First-principles data

BiTiLa2O6 [P4/mmm, #123] / PBE (remark: doubtful) / average DOS within approximately ±0.2 eV of the Fermi level: 0.701 states/eV per atom / spin polarisation in the vicinity of the Fermi level: 44.05 %
Ga2Se2Te, 2D form, in the Sb2Se2Te lattice / LDA (remark: doubtful) / average DOS within approximately ±0.2 eV of the Fermi level: 0.549 states/eV per atom
TiRbSSe [Pmm2, #25] / PBE / average DOS within approximately ±0.2 eV of the Fermi level: 0.574 states/eV per atom / Fermi-surface average of vF: 1.262 10⁵ m/s / spin polarisation in the vicinity of the Fermi level: 94.09 % / highest spin moment of any atom: 1.183 Bohr magnetons
Ni3PtGe4 [R3, #146] / PBEsol / average DOS within approximately ±0.2 eV of the Fermi level: 0.399 states/eV per atom
Si4GeSn3 [P2, #3], +2% axial strain in the [010] direction / TPSS / average DOS within approximately ±0.2 eV of the Fermi level: 0.033 states/eV per atom
Ti2SeS [Imm2], -1.5% biaxial strain in the (100) plane / LDA (remark: doubtful) / average DOS within approximately ±0.2 eV of the Fermi level: 0.189 states/eV per atom
GaTaP [P-62m, #189], ε = +1.5% along [0001], all other strain components zero / PBEsol / average DOS within approximately ±0.2 eV of the Fermi level: 0.484 states/eV per atom / strain energy Es: 1.851 meV per atom / applied uniaxial stress (σ > 0 for tension): 2.754 GPa
Ta2ZrGe3 [P-3m1, #164] / PBEsol / average DOS within approximately ±0.2 eV of the Fermi level: 0.535 states/eV per atom
AlCu6Ge [Pmm2, #25], +2% biaxial strain parallel to (100), zero out-of-plane strain / r2SCAN / average DOS within approximately ±0.2 eV of the Fermi level: 0.279 states/eV per atom / strain energy Es: 9.586 meV per atom / average of the two in-plane principal stresses (tension taken as positive): 5.947 GPa
HfCaNP [R3m, #160] / PBE / average DOS within approximately ±0.2 eV of the Fermi level: 0.157 states/eV per atom / Fermi-surface average of vF: 5.520 10⁵ m/s
NiCo2Si6 [P-3m1, #164] / WC / average DOS within approximately ±0.2 eV of the Fermi level: 0.230 states/eV per atom
RhNb [Pmma, #51], +1% axial strain in the [010] direction / PBE / average DOS within approximately ±0.2 eV of the Fermi level: 1.044 states/eV per atom / Fermi-surface average of vF: 3.906 10⁵ m/s
Fe2CoZn [P4/mmm], on the lattice of Fe2CoAl / revPBE / average DOS within approximately ±0.2 eV of the Fermi level: 0.562 states/eV per atom / Fermi-surface average of vF: 3.412 10⁵ m/s / spin polarisation in the vicinity of the Fermi level: -51.23 % / highest spin moment of any atom: 2.571 Bohr magnetons
Pb3Sn2Ge5 [I-4m2, #119] / LAK / average DOS within approximately ±0.2 eV of the Fermi level: 0.124 states/eV per atom
CoFeSi4 [R-3m, #166], at 10 GPa / RPBE / average DOS within approximately ±0.2 eV of the Fermi level: 0.552 states/eV per atom
α-Sn [Fd-3m] / PBEsol / average DOS within approximately ±0.2 eV of the Fermi level: 0.064 states/eV per atom / GH: 22.01 GPa / Young's modulus E in the Hill approximation: 56.32 GPa / c11: 63.29 GPa / c12: 32.14 GPa / c44: 27.76 GPa [lab value: C11 69.1 GPa (α (diamond cubic)), C12 29.3 GPa (gray tin, 300 K), C44 32 GPa (inelastic neutron scattering data); Sn (I41/amd): shear modulus 18 GPa, Young's modulus 55 GPa (polycrystal, rolled)]